Computed values

a learned potential, at 300 K with vibrations, on a structure that the potential relaxed and DFT didn't predicts that PrAgSb2 (P4/nmm) has a volume at 300 K with vibrations by a learned potential of 25.19 Å³ per atom.

PBEsol predicts that Be<sub>4</sub>Al<sub>3</sub>B<sub>4</sub> (No. 139) has a volume of 9 Å³ per atom.

r2SCAN gives CsTlWO4 (C2/m) a formation energy of -2.1 eV per atom.

r2SCAN predicts that CeRuGa<sub>2</sub> (No. 63) has a volume of 19 Å³ per atom.

anisotropic Eliashberg theory in PBEsol gives AlB2-type calcium diboride a superconducting temperature by anisotropic Eliashberg theory of 47.6 K.

PBEsol predicts that Rb3Nb3O6(BO3)2 (P31m) has a magnetic moment of 0.0 μB per atom.

r2SCAN predicts that ScSn2 (I41/amd) has a phonon-limited resistivity at 300 K along the best direction in r2SCAN of 24.40 μΩ cm.

r2SCAN gives CrSi2-type WAl2 (P6222) a volume of 15 Å³ per atom.

Boltzmann equation in r2SCAN predicts that Cu<sub>2</sub>BeGeS<sub>4</sub> (No. 121) (temperature: 300) has a mean lattice thermal conductivity in r2SCAN at 300 K of 9.2 W/(m K), a lattice thermal conductivity in its worst direction at 300 K by the Boltzmann equation in r2SCAN of 8.64 W/(m K), a ratio of the best direction's lattice thermal conductivity to the worst's at 300 K by the Boltzmann equation in r2SCAN of 1.10, a mean width of the phonons, as a share of their frequency, at 300 K by the Boltzmann equation in r2SCAN of 2.1 % and a share of the lattice thermal conductivity that is tunnelling between modes at 300 K by the Boltzmann equation in r2SCAN of 2 %.

r2SCAN+D4 gives lithium tetrachloroiodate (No. 2) a density of 3.02 g/cm³ and an energy above competing phases of 6 meV/atom.

As measured, ZnIn2Te4 (defect chalcopyrite, I-4) has a density of 5.83 g/cm³. r2SCAN+rVV10 gives zinc indium telluride (No. 111) a density of 5.71 g/cm³ and a cohesive energy of 2.90 eV/atom.

r2SCAN+rVV10 gives CsSiPTe (Cc) a change of the mean refractive index with pressure of 87.29 10⁻³ per GPa, a largest acousto-optic figure of merit for longitudinal sound of 351.11 10⁻¹⁵ s³/kg and a largest Brillouin figure n⁷p²/ρv of 2600.1 10⁻⁹ m² s/kg.

r2SCAN gives Hf2SeBr5 (Cm) a ratio of the highest to the middle plasma frequency in r2SCAN of 11.3.

r2SCAN predicts that YThSbTe (No. 160) has a formation energy of -1.3 eV per atom.

r2SCAN gives CuZn<sub>2</sub>InSe<sub>4</sub> (No. 82) a density-of-states mass of the electrons of 0.09 mₑ, an electron mass in the lightest direction of 0.10 mₑ, an electron mass in the heaviest direction of 0.10 mₑ, an electrons' distance to the next band at their edge of 1.86 eV, a density-of-states mass of the holes of 1.85 mₑ and a hole mass in the lightest direction of 0.88 mₑ.

r2SCAN predicts that Cu<sub>2</sub>PtGe (No. 123) has a volume of 13 Å³ per atom.

r2SCAN+rVV10 predicts that sodium hexafluoroantimonate (No. 148) has a static dielectric constant of 4.

HSE06+D3 gives WMo<sub>2</sub>Te<sub>6</sub> (No. 8) a magnetic moment of 0.0 μB per atom.

r2SCAN+rVV10 predicts that Hg<sub>5</sub>As<sub>2</sub>I<sub>4</sub> (No. 4) has a magnetic moment of 0.0 μB per atom.

In experiments on SrTiO3 (I4/mcm), the band gap is 3.22 eV (perovskite, single crystal, 8 K, photoluminescence). r2SCAN predicts that antiferrodistortive strontium titanate has a computed band gap of 2.3 eV.

rev-vdW-DF2 predicts that NbMoTe2Se2 (P-6m2) has a formation energy of -0.6 eV per atom.

LDA predicts that Ti3Si (Pm-3n) has a formation energy of -0.5 eV per atom.

r2SCAN+rVV10 gives AcCuSb<sub>2</sub> (No. 129) a density of 8.35 g/cm³, an energy above competing phases of -11 meV/atom, a cohesive energy of 4.20 eV/atom and a states at Fermi level of 0.37 per eV per atom.

r2SCAN+rVV10 predicts that manganese tribromide (No. 146) has a density of 4.51 g/cm³ and a cohesive energy of 2.90 eV/atom.

r2SCAN predicts that Li2IrGa (F-43m) has a spin polarisation of the current, negative for the minority spin of 0.0 %, a lowest plasma frequency of any direction of 6.74 eV, a highest plasma frequency of any direction of 6.74 eV, a resistivity times mean free path of 10.1 10⁻¹⁶ Ω m², a resistivity times mean free path, along the best axis of 10.1 10⁻¹⁶ Ω m² and a resistivity times mean free path, along the worst axis of 10.1 10⁻¹⁶ Ω m².

PBEsol, quasi-harmonic to first order gives ZrAl4C4 (P-3m1) a mean linear thermal expansion at 300 K by PBEsol of 6.1 10⁻⁶/K, a mean linear thermal expansion from 300 to 1000 K by PBEsol of 7.8 10⁻⁶/K and a mean Grüneisen parameter at 300 K by PBEsol of 1.32.

r2SCAN predicts that Sr<sub>4</sub>BiSbO (No. 107) has a magnetic moment of 0.0 μB per atom.

r2SCAN+D4 predicts that LiSc(CN2)2 (R-3m) has a computed band gap of 2.2 eV.

DD-RSH-CAM with spin-orbit coupling gives cotunnite (lead chloride) a computed excess of the least direct gap over the band gap by DD-RSH-CAM of 0.19 eV.

Experimentally, BiIrTe (mayingite, Pa-3) has a density of 12.77 g/cm³ (from X-ray cell). rev-vdW-DF2 predicts that BiIrTe (No. 146) has a density of 12.32 g/cm³ and an energy above competing phases of -57 meV/atom.

rev-vdW-DF2 predicts that Bi3Ir2I3 (R32) has a volume of 29 Å³ per atom.

r2SCAN gives Ba<sub>4</sub>ZnSn<sub>2</sub>WO<sub>12</sub> (No. 123) a shear modulus of 83 GPa and a Young's modulus of 209 GPa.